| crystal | symmetry | case | method | remark | result | experimental value |
|---|---|---|---|---|---|---|
| C₃H₅AuClN | P2₁/m, #11 | - | r²SCAN+D4 | - | directionally averaged hole effective mass (harmonic mean) 4.088 m₀ | - |
| Ba2FeH6 | Fm-3m | - | r2SCAN | - | directionally averaged hole effective mass (harmonic mean) 7.348 m₀; median ħω of optical transitions 7.250 eV | - |
| Cs₂CdZnF₆ | Fm-3m, #225 | - | HLE16 | doubtful | directionally averaged hole effective mass (harmonic mean) 1.557 m₀ | - |
| C12H30I4N2 | C2/m | at 6 GPa | WC | doubtful | directionally averaged hole effective mass (harmonic mean) 2.112 m₀ | - |
| Al₂TeO₆ | P-31m, #162 | (11-20) biaxial strain, ε∥ = +3%, ε⊥ = 0 | LDA | doubtful | directionally averaged hole effective mass (harmonic mean) 0.798 m₀ | - |
| NiAg₂Mn₂O₆ | R3, #146 | at p = 2 GPa | r2SCAN | doubtful | directionally averaged hole effective mass (harmonic mean) 4.890 m₀ | - |
| LiNbO2 | P63/mmc | -2.4% uniaxial strain along [11-20] | r2SCAN | - | directionally averaged hole effective mass (harmonic mean) 0.693 m₀; strain-induced change in total energy 7.720 meV atom⁻¹; uniaxial stress (tension positive) -10.68 GPa | - |
| Ba₂LaTaO₆ | R-3, #148 | under uniaxial strain of +1.5% in the [1-100] direction | rSCAN | doubtful | directionally averaged hole effective mass (harmonic mean) 1.623 m₀ | - |
| Mn2HfWO8 | Cmmm | - | r2SCAN | - | directionally averaged hole effective mass (harmonic mean) 0.665 m₀; largest on-site spin moment 3.725 μB | - |
| orthorhombic BaSi₂ | - | (010) biaxial strain, ε∥ = +1.5%, ε⊥ = 0 | r2SCAN | - | directionally averaged hole effective mass (harmonic mean) 0.557 m₀; strain-induced change in total energy 2.831 meV atom⁻¹; ⟨σ∥⟩ (tension positive) 1.059 GPa | - |
| SiCl4 | I-43m | at 2 GPa | PBEsol+D3(BJ) | - | directionally averaged hole effective mass (harmonic mean) 1.591 m₀ | - |
| NaIn₃P₂Te₂ | P-4m2, #115 | - | r2SCAN | - | directionally averaged hole effective mass (harmonic mean) 0.851 m₀ | - |
| Na₄HgP₂ | R-3m, #166 | under uniaxial strain of -1.5% in the [0001] direction | PBEsol | - | directionally averaged hole effective mass (harmonic mean) 0.727 m₀; strain-induced change in total energy 1.306 meV atom⁻¹; uniaxial stress (tension positive) -0.952 GPa | - |
| ZnTe | - | - | PBEsol | - | directionally averaged hole effective mass (harmonic mean) 0.184 m₀ | hole mass 0.6 m_e (300 K) |
| Li₂TlAsS₄ | I-42m, #121 | biaxial ε∥ = +1%, (100) plane | SCAN | doubtful | directionally averaged hole effective mass (harmonic mean) 0.552 m₀ | - |
| C₄Cl₃CoO₄Sn | R3, #146 | - | LDA+U | doubtful | directionally averaged hole effective mass (harmonic mean) 7.779 m₀ | - |
| Rb₂PdH₆ | Fm-3m, #225 | biaxial ε∥ = +1%, (001) plane | vdW-DF-C09 | doubtful | directionally averaged hole effective mass (harmonic mean) 2.696 m₀ | - |
| CdZnGeSe₄ | I-4, #82 | (001) biaxial strain, ε∥ = -4.5%, ε⊥ = 0 | PBEsol+D3 | doubtful | directionally averaged hole effective mass (harmonic mean) 0.524 m₀ | - |
| FeSbSe | P2₁/c, #14 | - | PBEsol | - | directionally averaged hole effective mass (harmonic mean) 0.772 m₀ | - |
| TaNO | C2/m, #12 | biaxial ε∥ = -0.8%, (100) plane | PBEsol | - | directionally averaged hole effective mass (harmonic mean) 1.044 m₀; strain-induced change in total energy 2.011 meV atom⁻¹; ⟨σ∥⟩ (tension positive) -2.830 GPa | - |
| MgCd₂HgS₄ | P3m1, #156 | - | r2SCAN | - | directionally averaged hole effective mass (harmonic mean) 0.404 m₀; G_VRH 17.01 GPa; VRH Young's modulus 46.62 GPa; elastic stiffness coefficient c11 83.77 GPa; elastic stiffness coefficient c12 51.23 GPa | - |
| ZnSe | P4₂/mnm, #136 | biaxial ε∥ = +0.75%, (100) plane | r2SCAN | - | directionally averaged hole effective mass (harmonic mean) 0.438 m₀; strain-induced change in total energy 0.781 meV atom⁻¹; ⟨σ∥⟩ (tension positive) 0.744 GPa | unstrained ZnSe (F-43m): hole mass 0.6 m_e (density-of-states) |
| C₂I₄O₂Pt₂ | C2/c, #15 | - | rVV10 | doubtful | directionally averaged hole effective mass (harmonic mean) 2.001 m₀ | - |
| O1-NiO2 | P-3m1 | +3% uniaxial strain along [0001] | LAK | doubtful | directionally averaged hole effective mass (harmonic mean) 3.724 m₀ | - |
| tetragonal CaTiO₃ | - | under uniaxial strain of -1.5% in the [110] direction | HSE06 | doubtful | directionally averaged hole effective mass (harmonic mean) 1.723 m₀ | - |
| NaSr₂Pb₂B₃N₆ | Fmmm, #69 | - | PBEsol | doubtful | directionally averaged hole effective mass (harmonic mean) 0.542 m₀ | - |
| ZnTlN₃O₆ | R3, #146 | - | vdW-DF-cx | doubtful | directionally averaged hole effective mass (harmonic mean) 1.554 m₀ | - |
| MgCdZnHgTe₄ | Pmm2, #25 | under uniaxial strain of -2% in the [010] direction | PBEsol | - | directionally averaged hole effective mass (harmonic mean) 0.170 m₀; strain-induced change in total energy 1.883 meV atom⁻¹; uniaxial stress (tension positive) -0.904 GPa | - |
| GeSn2Zn3O6 | P4mm | at 1 GPa | r²SCAN+rVV10 | doubtful | directionally averaged hole effective mass (harmonic mean) 0.911 m₀ | - |
| Li2MnSnSe4 | I-4 | - | PBEsol | - | directionally averaged hole effective mass (harmonic mean) 1.467 m₀; largest on-site spin moment 4.121 μB | - |
| orthorhombic CsPbBr₃ | - | (010) biaxial strain, ε∥ = -1.5%, ε⊥ = 0 | PBEsol | - | directionally averaged hole effective mass (harmonic mean) 1.301 m₀; strain-induced change in total energy 1.945 meV atom⁻¹; ⟨σ∥⟩ (tension positive) -0.545 GPa | unstrained CsPbBr3 (Pnma): hole mass 0.26 m_e (angle-resolved photoelectron spectroscopy) |
| Ba₂ScBiO₆ | R-3, #148 | constrained to the Pb₂ScBiO₆ lattice | TASK | doubtful | directionally averaged hole effective mass (harmonic mean) 1.316 m₀ | - |